- Ti6GaO [R-3]: r²SCAN resistivity from phonons at 300 K (in the basal plane) 116.5 μΩ cm, resistivity from phonons at 300 K (along c) 66.99 μΩ cm, electron-phonon coupling constant λ 0.448, electrons' mean free path at 300 K 2.237 nm
- YVB4 [P6/mmm]: MS1 volume 10 Å³/atom
- NbPdAl [P63/mmc]: HSE06 lowest optical phonon at the zone centre (negative if imaginary) -35.21 cm⁻¹
- Ba3BeN2Se [P4/mmm]: HISS+SOC calculated smallest direct gap 1.082 eV, hole mass (harmonic mean over directions) 0.779 m_e
- Sr2IrPdN2 [Pmmm]: r²SCAN density of states within about 0.2 eV of the Fermi level 0.349 states/eV per atom, Drude plasma energy (mean over directions) 4.794 eV, resistivity times mean free path, ρλ (mean over directions) 15.46 10⁻¹⁶ Ω m²
- Rb2ZnF6 [Fm-3m]: PBEsol bulk modulus 19 GPa
- InGaAl2N4 [P-42m], (001) biaxial strain, ε = -1%: r²SCAN strain normal to the (001) plane 1.125 %
- HfAgGa2 [P4/mmm]: PBEsol density of states within about 0.2 eV of the Fermi level 0.320 states/eV per atom, Drude plasma energy (mean over directions) 5.290 eV, Drude plasma energy (in the basal plane) 4.862 eV, Drude plasma energy (along c) 6.057 eV, resistivity times mean free path, ρλ (mean over directions) 13.98 10⁻¹⁶ Ω m², resistivity times mean free path, ρλ (in the basal plane) 17.08 10⁻¹⁶ Ω m²
- ZrTa3Al2 [Fmm2]: HISS calculated band gap 0.0 eV
- H2HgNCl [Pmma], +1% uniaxial strain along [010]: LDA (remark: without LO-TO splitting) top optical phonon 3113 cm-1
- MoCu2 [I4/mmm], at the lattice parameters of NbCu2: LDA+SOC density of states within about 0.2 eV of the Fermi level 0.675 states/eV per atom, mean Fermi velocity 4.919 10⁵ m/s
- InAl4PAs4 [R3m]: PBEsol transverse speed of sound in a polycrystal 3.073 km/s, elastic Debye temperature 356.6 K
- MnInAl [P42/mmc]: HSE12s (remark: not the ground state; doubtful; without LO-TO splitting) top optical phonon 274 cm-1
- Al4P3As [I-42m], uniaxial [001] strain of +1.2%: LDA energy relative to the unstrained cell 0.762 meV/atom, uniaxial stress, positive in tension 1.020 GPa
- Mg4Sb5As3 [P1]: RS-DDH calculated band gap 1.3 eV
- rhombohedral LaGaO3 [R-3c], uniaxial [0001] strain of -2%: r²SCAN volume 12 Å³/atom; vs experimental value: unstrained LaGaO3 (R-3c): volume 11.91 Å³/atom (diffraction)